First-principles data

ordered Ta<sub>0.5</sub>Nb<sub>0.5</sub>C (space group P-6m2, hexagonal), at the lattice parameters of TaNbN<sub>2</sub>
functional: DFT-PBE
density of states within about 0.4 eV of the Fermi energy: 0.682 states/eV per atom

InAlO3 (space group P63/mmc)
functional: DFT-PBE
remark: without LO-TO splitting
highest-frequency Γ mode without LO–TO splitting: 736 cm⁻¹

SnPtSe4, sheet, -1.5% biaxial strain in its plane
functional: DFT-r2SCAN
electron affinity χ: 4.73 eV

AlAgTe2 (space group P-421m)
functional: DFT-PBE
mean atomic volume: 26.3 Å³ per atom
experiment: AlAgTe2 (I-42d): volume 29.31 Å³/atom (diffraction)

WSTe (space group P3m1, trigonal)
functional: r2SCAN+rVV10
remark: doubtful: it includes the strain energy of another functional's geometry
heat of formation: -0.23 eV per atom

Ba4Zr2SnPbO12 (space group I4/mmm), +1.12% shear strain between [110] and [001]
functional: HSEsol
calculated VBM–CBM gap: 2.65 eV

NiCo<sub>2</sub>Ir (space group Pmmm, orthorhombic), +3.6% [010]/[001] shear strain
functional: DFT-PBEsol
remark: not the ground state
density of states within about 0.2 eV of the Fermi energy: 1.568 states/eV per atom
Fermi-surface average of v<sub>F</sub>: 2.355 10⁵ m/s
spin polarisation in the vicinity of the Fermi level: -26.54 %
maximum atom-resolved spin moment: 1.571 μ_B

Si<sub>4</sub>C<sub>3</sub>Ge (space group Cm, monoclinic), uniaxial strain ε = -3% along [100]
functional: DFT-PBEsol
mean atomic volume: 12.4 Å³ per atom

Ti<sub>3</sub>LaBa<sub>2</sub>O<sub>9</sub> (space group P-3m1, trigonal)
functional: DFT (LDA)
heat of formation: -3.61 eV per atom

MnCo<sub>2</sub>Fe<sub>3</sub> (space group P-3m1, trigonal)
functional: MACE-MPA-0 (machine-learned potential)
incompressibility: 167 GPa

Ti<sub>8</sub>CN<sub>3</sub> (space group C222, orthorhombic), (001)-plane biaxial strain: +2%
functional: DFT-PBE
density of states within about 0.4 eV of the Fermi energy: 0.506 states/eV per atom

V<sub>2</sub>W<sub>2</sub>S<sub>7</sub>Se (space group Pm, monoclinic), at the lattice parameters of W<sub>2</sub>Mo<sub>2</sub>S<sub>7</sub>Se
functional: PBE+D3(BJ)
avg. NN distance r<sub>NN</sub>: 2.371 angstrom
average distance from the V site to its 6 nearest neighbors: 2.366 angstrom